DFT results

Experimentally, PbTiO3 (P4mm) has a volume of 12.67 Å³/atom (158 K, diffraction).
Q: What does PET-MAD-S 1.6 (machine-learned potential) give for tetragonal lead titanate (P4mm, tetragonal)?
A: The average volume per atom is 13.1 Å³/atom.

Q: What does PBE+D3(BJ) give for VHfSSe3 (P3m1, trigonal) (spins ferromagnetic)?
A: The a-axis lattice constant is 3.524 angstrom, the lattice parameter c is 11.72 angstrom, the density is 6.569 g/cm³ and the average nearest-neighbor distance is 2.536 angstrom.

As measured, KLaTiO4 (P4/nmm) at ambient pressure has a band gap of 4.09 eV (powder).
Q: What does B3LYP give for KLaTiO4 (P4/nmm, tetragonal) (at 5 GPa)?
A: The computed Eg is 4.44 eV.

Q: What does LAK give for PdFe3 (Cmmm, orthorhombic)?
A: The magnetic moment per atom is 2.24 μB/atom.

Task: estimate the DFT (PBE) result for Hf2ZrC3 (Cmcm, orthorhombic) (-2.4% biaxial strain in the (001) plane).
Answer: a-axis lattice constant 4.560 angstrom, unit cell dimension b 13.68 angstrom, lattice parameter c 4.720 angstrom, density 10.92 g/cm³, average nearest-neighbor distance 2.275 angstrom and minimum first-shell distance around C 2.272 angstrom

Q: What does r2SCAN+SOC give for Au4Al5Zn3 (P-42m) (remark: doubtful: it includes the strain energy of another functional's geometry)?
A: The ΔHf is -0.38 eV/atom.

Task: estimate the DFT (r2SCAN) result for delafossite copper scandium oxide (R-3m, rhombohedral).
Answer: GH 49.34 GPa, E_VRH 133.4 GPa, C11 224.4 GPa, C12 72.45 GPa and C13 105.8 GPa

Task: estimate the GFN1-xTB (tight binding) result for Al4P2AsSb (Cm, monoclinic) (-1.5% uniaxial strain along [010]).
Answer: strain-induced change in total energy 1.437 meV atom⁻¹ and applied uniaxial stress (σ > 0 for tension) -1.399 GPa